{"compound": "cubic Cs2TlF6", "space_group": "Fm-3m, no. 225", "method": "r2SCAN", "volume [Å³/atom]": 21.5}
{"compound": "rhombohedral Y2MnSnO6", "space_group": "R3, no. 146", "method": "r2SCAN+U", "volume [Å³/atom]": 13.1}
{"compound": "trigonal PdRe2O8", "space_group": "P-3, no. 147", "method": "r2SCAN+rVV10", "volume [Å³/atom]": 16.0}
{"compound": "orthorhombic GdCoRu", "space_group": "Imma, no. 74", "method": "r2SCAN", "volume [Å³/atom]": 17.0}
{"compound": "monoclinic Bi2CuPtO6", "space_group": "P2_1/c, no. 14", "method": "r2SCAN", "volume [Å³/atom]": 13.1}
{"compound": "tetragonal Sc3IrGa2", "space_group": "P4/mmm, no. 123", "method": "r2SCAN", "volume [Å³/atom]": 17.9}
{"compound": "La2TiRh4Sb3", "space_group": "P-4m2", "method": "r2SCAN", "volume [Å³/atom]": 21.1}
{"compound": "Cu2(SeH)Se", "space_group": "C2/m", "method": "r2SCAN+rVV10", "volume [Å³/atom]": 17.0}
{"compound": "LaPd3Zn2", "space_group": "P6/mmm", "method": "r2SCAN", "volume [Å³/atom]": 18.0}
{"compound": "orthorhombic V11Pt", "space_group": "Immm, no. 71", "method": "r2SCAN", "volume [Å³/atom]": 13.3}
{"compound": "orthorhombic SrMgGa2", "space_group": "Pnma, no. 62", "method": "r2SCAN", "volume [Å³/atom]": 25.0}
{"compound": "monoclinic Ca2CuAu", "space_group": "P2_1/m, no. 11", "method": "r2SCAN", "volume [Å³/atom]": 24.5}
{"compound": "NpPN", "space_group": "Cmcm", "method": "r2SCAN", "volume [Å³/atom]": 16.0}
{"compound": "orthorhombic CaAg6Sn6", "space_group": "Immm, no. 71", "method": "r2SCAN", "volume [Å³/atom]": 22.2}
{"compound": "hexagonal La3ZnGa3Ge2", "space_group": "P-62m, no. 189", "method": "r2SCAN", "volume [Å³/atom]": 23.0}
{"compound": "monoclinic K2CrZr2S6", "space_group": "C2/m, no. 12", "method": "r2SCAN", "volume [Å³/atom]": 23.6}
{"compound": "PuBr4", "space_group": "C2/c", "method": "r2SCAN+rVV10", "volume [Å³/atom]": 35.0}
{"compound": "orthorhombic K2SrCdSb2", "space_group": "Pmc2_1, no. 26", "method": "r2SCAN+rVV10", "volume [Å³/atom]": 33.1}
{"compound": "triclinic CaCo2Mn4O12", "space_group": "P1, no. 1", "method": "r2SCAN+U+rVV10", "volume [Å³/atom]": 10.8}
{"compound": "Gd2InSbO7", "space_group": "Imma", "method": "r2SCAN", "volume [Å³/atom]": 13.2}
{"compound": "ScAg3", "space_group": "Pm-3n", "method": "r2SCAN", "volume [Å³/atom]": 18.2}
{"compound": "rhombohedral SrCa6", "space_group": "R-3, no. 148", "method": "r2SCAN", "volume [Å³/atom]": 44.8}
{"compound": "orthorhombic Sr2Ga2S5", "space_group": "Pbca, no. 61", "method": "r2SCAN", "volume [Å³/atom]": 23.6, "experimental value": "volume = 23.40 Å³/atom (diffraction)"}
{"compound": "orthorhombic InAl4Te7", "space_group": "Pmn2_1, no. 31", "method": "r2SCAN+rVV10", "volume [Å³/atom]": 34.0}
{"compound": "CrSbTe3", "space_group": "Pnma", "method": "r2SCAN+rVV10", "volume [Å³/atom]": 29.2}
{"compound": "rhombohedral Na2Ag3Cd", "space_group": "R-3m, no. 166", "method": "r2SCAN", "volume [Å³/atom]": 21.5}
{"compound": "orthorhombic La2NiN", "space_group": "Cmcm, no. 63", "method": "r2SCAN", "volume [Å³/atom]": 20.5}
{"compound": "monoclinic Ba2ScF8", "space_group": "C2/m, no. 12", "method": "r2SCAN", "volume [Å³/atom]": 15.1}
{"compound": "cubic CrAsS", "space_group": "P2_13, no. 198", "method": "r2SCAN", "volume [Å³/atom]": 17.6}
{"compound": "monoclinic Ba5Bi5Sb2", "space_group": "C2/m, no. 12", "method": "r2SCAN+rVV10", "volume [Å³/atom]": 39.5}
{"compound": "tetragonal CrNi2", "space_group": "I4/mmm, no. 139", "method": "r2SCAN", "volume [Å³/atom]": 11.2}
{"compound": "Rh3Zn2Ge", "space_group": "P-3m1", "method": "r2SCAN", "volume [Å³/atom]": 13.3}